{"formula": "Ruddlesden-Popper Ca3Ti2O7", "xc": "r2SCAN+rVV10", "volume [Å³ per atom]": 11.8}
{"formula": "trigonal ordered Hf0.375Zr0.625N", "sg": "P-3m1", "xc": "r²SCAN", "volume [Å³ per atom]": 11.9}
{"formula": "hexagonal LaHBr2", "sg": "P6_3/mmc", "xc": "r2SCAN+rVV10", "volume [Å³ per atom]": 25.4}
{"formula": "rhombohedral Ho3ScO6 (holmium scandium oxide)", "sg": "R-3", "xc": "r²SCAN", "volume [Å³ per atom]": 13.9}
{"formula": "tetragonal Ba2S3 (barium sulfide)", "sg": "I4_1md", "xc": "HSEsol", "volume [Å³ per atom]": 27.8}
{"formula": "FeTiTe", "sg": "F-43m", "xc": "r²SCAN", "volume [Å³ per atom]": 16.6}
{"formula": "monoclinic ZnSb2F8", "sg": "P2_1/c", "xc": "optB86b-vdW", "volume [Å³ per atom]": 14.4}
{"formula": "rhombohedral CdAlSbSe", "sg": "R3m", "xc": "HSE06", "volume [Å³ per atom]": 29.0}
{"formula": "Ga5As3Te3", "sg": "Cm", "xc": "r2SCAN+rVV10", "volume [Å³ per atom]": 26.1}
{"formula": "Ba2Ti6O11N2", "sg": "Cm", "xc": "r2SCANh", "volume [Å³ per atom]": 12.8}
{"formula": "rhombohedral InSn4Te5 (indium tin telluride)", "sg": "R-3m", "xc": "r²SCAN", "volume [Å³ per atom]": 31.8}
{"formula": "rhombohedral NaLuS2 (sodium lutetium sulfide)", "sg": "R-3m", "lab value": "volume 21.69 Å³/atom (300 K, diffraction)", "xc": "HSE06", "volume [Å³ per atom]": 21.8}
{"formula": "honeycomb layered Na3Co2SbO6", "xc": "r2SCAN+U", "volume [Å³ per atom]": 11.1}
{"formula": "SrGa2P2", "sg": "R-3m", "xc": "rev-vdW-DF2", "volume [Å³ per atom]": 22.5}
{"formula": "tetragonal Fe-Sn compound Fe5Sn7", "sg": "I4mm", "xc": "r²SCAN", "volume [Å³ per atom]": 19.5}
{"formula": "tetragonal MgMnTiO4 (magnesium manganese titanium oxide)", "sg": "P4_322", "xc": "r2SCAN+U", "volume [Å³ per atom]": 11.3}
{"formula": "Ca2VO3", "sg": "P-3m1", "xc": "r2SCAN+U", "volume [Å³ per atom]": 12.3}
{"formula": "orthorhombic Na2CdTeS", "sg": "Ima2", "xc": "r²SCAN", "volume [Å³ per atom]": 27.5}
{"formula": "monoclinic AsHS2", "sg": "Cc", "xc": "r²SCAN", "volume [Å³ per atom]": 22.1}
{"formula": "HfMnAs", "sg": "Pnma", "xc": "r²SCAN", "volume [Å³ per atom]": 15.9}
{"formula": "ZrMoP", "sg": "P4/nmm", "xc": "r²SCAN", "volume [Å³ per atom]": 17.7}
{"formula": "tetragonal Pt-Cu-Ga compound PtCuGa4", "sg": "P4/mmm", "xc": "r²SCAN", "volume [Å³ per atom]": 16.7}
{"formula": "tetragonal RbNa2NbO4 (rubidium sodium niobium oxide)", "sg": "I-42m", "xc": "r²SCAN", "volume [Å³ per atom]": 16.7}
{"formula": "ZnSb2O4", "sg": "P42/mbc", "lab value": "volume 15.28 Å³/atom (diffraction)", "xc": "r2SCAN+rVV10", "volume [Å³ per atom]": 15.2}